Calculated properties

Calculations on C18H4F4N4S4 (space group P-1) with r2SCAN+rVV10 yield a harmonic mean of the directional hole effective masses of 2.385 mₑ.
With PBEsol, we obtain for MoNb (space group Imm2) an enthalpy of formation of -0.1 eV atom⁻¹.
Calculations on Fe5USi3 (space group P4/mmm) with PBEsol (remark: doubtful) yield a transverse sound velocity v_t of the polycrystalline aggregate of 3.728 km/s and a Debye temperature Θ_D from the average sound velocity of 532.1 K.
Calculations on VAuS2 (space group R-3m) (under an applied pressure of 20 GPa) with r²SCAN yield a volume change of -14.21 %.
Calculations on ScLaMg6 (space group P4/mmm) with M06-SX yield a computed band gap of 0.0 eV.
Calculations on Al5Pd3 (space group Pmmm) (in the unit cell of Ag3Al5) with MS-PBEl yield a mean density of states in a window of roughly ±0.2 eV centred on E_F of 0.352 states/eV per atom.
With r2SCAN+rVV10, we obtain for SnGeSSe (space group P2_1/m) (under biaxial strain of -1% in the (001) plane) a computed lowest direct bandgap of 0.978 eV.
Calculations on Ge3Se2Te (space group P3m1) with rev-vdW-DF2 yield a volume per atom of 25 Å^3/atom.
With rVV10, we obtain for In3BN2Sb2 (space group Pm) a volume per atom of 22 Å^3/atom.
Calculations on Sn4Ag3Co (space group P-3m1) with MACE-MPA-0 (machine-learned potential) yield an arithmetic mean of the Voigt and Reuss shear moduli of 18.08 GPa, a modulus of elasticity (Hill average) of 49.42 GPa, an elastic stiffness c11 of 79.66 GPa, an elastic stiffness c12 of 58.27 GPa, an elastic stiffness c13 of 45.00 GPa and an elastic stiffness c33 of 102.0 GPa.
Calculations on TiAsO4F (space group C2/m) with SevenNet-0 (machine-learned potential) yield a lowest Γ-point phonon frequency excluding acoustic modes (imaginary reported as negative) of -40.02 cm-1.
Measurements on AlAsO4 (trigonal, P3121) find a bulk modulus of 36 GPa. Calculations on AlAsO4 (space group Cmcm) with SevenNet-l3i5 (machine-learned potential) yield a bulk modulus B of 96 GPa.
With BEEF-vdW, we obtain for Zn2Mo2C (space group P6_3/mmc) a mean density of states in a window of roughly ±0.2 eV centred on E_F of 0.792 states/eV per atom.
With LDA, we obtain for GaInSe2 (space group P4/mmm) a volume per atom of 22 Å^3/atom.
Calculations on CrHf4CN4 (space group I4mm) with SevenNet-l3i5 (machine-learned potential) yield an elastic stiffness c44 of 94.59 GPa, a Poisson's ratio (Voigt–Reuss–Hill average) of 0.306, a v_L (polycrystal) of 5.874 km/s, a transverse sound velocity v_t of the polycrystalline aggregate of 3.107 km/s and a Debye temperature Θ_D from the average sound velocity of 456.8 K.
Calculations on Al2Fe5V (space group R-3m) with HISS (remark: doubtful: the run may have ended in a false, metastable or unconverged electronic or spin state) yield a magnetization M of 0.6 μB per atom.
With r2SCAN+D3(BJ), we obtain for C10H7N3 (space group P-1) (-1.2% biaxial strain in the (010) plane) a unit-cell parameter a of 6.563 Å, a b of 6.898 Å, a c lattice constant of 9.259 Å, a calculated density of 1.411 g cm⁻³, an average nearest-neighbor distance of 1.149 Å and a shortest H–X distance (X in the first shell) of 1.013 Å.
With RPA@r2SCAN, we obtain for ZnCa2O3 (space group Immm) an enthalpy of formation of -2.6 eV atom⁻¹.
Calculations on CaSr3Se4 (space group Pm-3m) with GW (G0W0@PBE) yield a computed lowest direct bandgap of 3.443 eV.
With PBEsol, we obtain for TiP (space group Fm-3m) a bulk modulus B of 148 GPa.
With r²SCAN, we obtain for BaAs3 (space group C2/m) a mean density of states in a window of roughly ±0.2 eV centred on E_F of 0.055 states/eV per atom.
Calculations on In8As7Sb (space group P-4m2) (+3.6% (001) biaxial strain, out-of-plane dimension fixed) with HSE12 (remark: doubtful: the k-mesh, or the interpolation on it, may be too coarse) yield a strain energy E_s of 31.05 meV/atom and a direction-averaged in-plane stress σ_ip (positive for tension) of 3.860 GPa.
Calculations on GaIn3Cu4Ba2 (space group P-4m2) with PBEsol (remark: doubtful) yield a mean density of states in a window of roughly ±0.2 eV centred on E_F of 0.643 states/eV per atom.
With r²SCAN, we obtain for PbZr4SiN2 (space group P2/m) a bulk modulus B of 146 GPa.
With PBEsol, we obtain for ZrSr2O2Te2 (space group I4/mmm) a harmonic mean of the directional hole effective masses of 0.261 mₑ, an arithmetic mean of the Voigt and Reuss shear moduli of 43.34 GPa, a modulus of elasticity (Hill average) of 104.7 GPa, an elastic stiffness c11 of 165.3 GPa and an elastic stiffness c12 of 74.10 GPa.
With r2SCAN+rVV10, we obtain for Ir3MnO8 (space group R-3m) (remark: doubtful) a magnetization M of 0.0 μB per atom.
Calculations on Re7Nb2 (space group P-3m1) with PBEsol yield a mean density of states in a window of roughly ±0.2 eV centred on E_F of 0.842 states/eV per atom.
Measurements on AsSb (R-3m) find a volume of 25.35 Å³/atom (diffraction). Calculations on AsSb (space group Fm-3m) with rev-vdW-DF2 yield a volume per atom of 25 Å^3/atom.
In the lab, C14H18Br2I2N2 (P-1) shows a = 7.578, b = 8.261, c = 8.58 Å (single crystal, 120 K, single-crystal X-ray diffraction, on the paper's own axes). Calculations on C14H18Br2I2N2 (space group P-1) with r²SCAN yield a b of 8.379 Å, a c lattice constant of 8.627 Å, a calculated density of 2.115 g cm⁻³ and an average nearest-neighbor distance of 1.290 Å.
With AM05+SOC, we obtain for Ni2Ru3 (space group Immm) a mean density of states in a window of roughly ±0.2 eV centred on E_F of 1.353 states/eV per atom.
Calculations on PrPd2In (space group Fm-3m) with OFR2 yield a magnetization M of 0.5 μB per atom.
Calculations on Bi2NiBa (space group Cmcm) with PET-OMat-S (machine-learned potential) yield an enthalpy of formation of -0.4 eV atom⁻¹.